DFT results

Within GFN1-xTB (tight binding), Ge$_{2}$Sn in P3m1, no. 156 (-2.25% biaxial (0001) strain at constant perpendicular cell length) is found to have a strain-induced change in total energy of 12.46 meV per atom and an average in-plane normal stress (+ tensile, − compressive) of -3.328 GPa.
AuIn in P4/mmm, no. 123 was studied in PBEsol, where its electronic DOS in a window of about ±0.2 eV centered on the Fermi energy equals 0.282 states/eV per atom and its average band velocity magnitude at E$_{F}$ equals 12.37 10⁵ m/s.
Within LDA, In2Al3NP4 in R3m is found to have a computed E$_{gap}$ of 0.00 eV.
Within PBEsol, a sheet of Sn$_{3}$S$_{2}$Se$_{4}$ (remark: doubtful) is found to have an electron band mass of 0.33 m_e.
ordered Sn$_{0.5}$Si$_{0.5}$O$_{2}$ in C222$_{1}$, no. 20 was studied in PBEsol, where its a-axis length equals 7.192 Å, its b-axis length equals 7.215 Å, its cell length c equals 7.469 Å, its theoretical density equals 3.613 g/cm³, its average distance from each atom to its closest neighbor equals 1.693 Å and its shortest center-to-vertex distance in the O coordination polyhedron equals 1.644 Å.
θ-aluminum oxide was studied in PBE, where its volume per atom equals 9.6 Å3/atom. As measured, it has a volume of 9.37 Å³/atom (diffraction).
Within GFN1-xTB (tight binding), ordered In$_{0.2}$Ga$_{0.8}$N in R3m, no. 160 is found to have a Hill shear modulus of 48.00 GPa, an E$_{Hill}$ of 123.1 GPa, a C$_{11}$ of 163.3 GPa, a C$_{12}$ of 60.55 GPa, a C$_{13}$ of 54.81 GPa and a C$_{33}$ of 183.0 GPa.
MgCdSc$_{4}$O$_{8}$ in F$\bar{4}$3m, no. 216 (cell parameters taken from MgCdIn$_{4}$O$_{8}$) was studied in PBEsol, where its computed direct gap E$_{g}$,dir equals 3.173 eV.
AgGaSeTe in Cc, no. 9 (+2.4% biaxial strain parallel to (001)) was studied in GLLB-SC, where its computed E$_{gap}$ equals 0.83 eV.
Ge2As2Te5 in P-3m1 (+1.6% biaxial strain in the (0001) plane) was studied in rev-vdW-DF2, where its volume per atom equals 28.0 Å3/atom.
Within AM05, Sr$_{3}$ReH$_{7}$ in P6$_{3}$/mmc, no. 194 (+3% axial strain along [0001] at fixed cross-section) is found to have an electron band mass of 0.96 m_e.
Ba2InSbSe5 in Cmc21 (+2.25% uniaxial strain along [001]) was studied in PBEsol, where its volume per atom equals 29.4 Å3/atom. Experiment gives unstrained Ba2InSbSe5 (Cmc21) a volume of 29.56 Å³/atom (153 K, diffraction).
normal spinel magnesium gallate (-3% biaxial strain parallel to (001)) was studied in PBEsol, where its electron band mass equals 0.29 m_e.
Within PBEsol, ordered NiGe$_{0.25}$Si$_{0.75}$ in Pm, no. 6 (+2.4% biaxial strain parallel to (001)) is found to have a volume per atom of 12.4 Å3/atom.
Within PBE, LaLuF$_{6}$ in P2/m, no. 10 (cell parameters taken from YLuF$_{6}$) (remark: doubtful) is found to have a lowest q = 0 optical phonon frequency ν$_{opt}$ (minus sign if imaginary) of -168.2 cm^-1.
Within LDA, 1T-nickel ditelluride in P$\bar{3}$m1, no. 164 (-3% axial strain along [0001] at fixed cross-section) is found to have a computed E$_{gap}$ of 0.00 eV. Experimentally, unstrained NiTe2 (P-3m1) has a band gap of 0 eV (a metal, no gap).
Ge$_{2}$O$_{3}$H$_{2}$ in R$\bar{3}$, no. 148 (under +2.25% shear between [11$\bar{2}$0] and [1$\bar{1}$00]) was studied in PET-MAD-S 1.6+D3(BJ) (machine-learned potential), where its strain-induced change in total energy equals 0.106 meV per atom and its tangential stress equals 0.122 GPa.
HgZnSSe in R3m, no. 160 (-3.6% uniaxial strain parallel to [0001]) was studied in Stillinger-Weber (force field), where its volume per atom equals 23.4 Å3/atom.
Within PET-OMAD-S (machine-learned potential), LuRe$_{6}$Sn$_{6}$ in P6/mmm, no. 191 is found to have a lowest q = 0 optical phonon frequency ν$_{opt}$ (minus sign if imaginary) of -41.23 cm^-1.
ZrGeSi4N8 in R3m was studied in PET-OMAD-S (machine-learned potential) (remark: without LO-TO splitting), where its ω$_{max}$(Γ) equals 905 cm^-1.
Sn$_{2}$BiTaO$_{6}$ in I4/m, no. 87 was studied in PBE (remark: doubtful: it includes the strain energy of another functional's geometry), where its formation energy per atom equals -1.59 eV per atom.
Al$_{3}$PAs$_{2}$ in I$\bar{4}$m2, no. 119 (-0.75% uniaxial strain parallel to [100]) was studied in HSE06@PBE, where its computed direct gap E$_{g}$,dir equals 2.505 eV.
Within rev-vdW-DF2, germanium difluoride in P2$_{1}$2$_{1}$2$_{1}$, no. 19 (+1% biaxial strain parallel to (100)) is found to have an a-axis length of 4.515 Å, a b-axis length of 5.245 Å, a cell length c of 8.037 Å, a theoretical density of 3.861 g/cm³, an average distance from each atom to its closest neighbor of 1.906 Å and a shortest center-to-vertex distance in the F coordination polyhedron of 1.898 Å. As measured, GeF2 (P212121) has a = 4.682, b = 5.158, c = 8.312 Å (diffraction, on the paper's own axes). As measured, unstrained GeF2 (orthorhombic, P212121) has a density of 3.64 g/cm³ (298 K).
Ba$_{4}$As$_{3}$ in I$\bar{4}$3d, no. 220 was studied in MACE-MPA-0 (machine-learned potential), where its volume per atom equals 39.7 Å3/atom.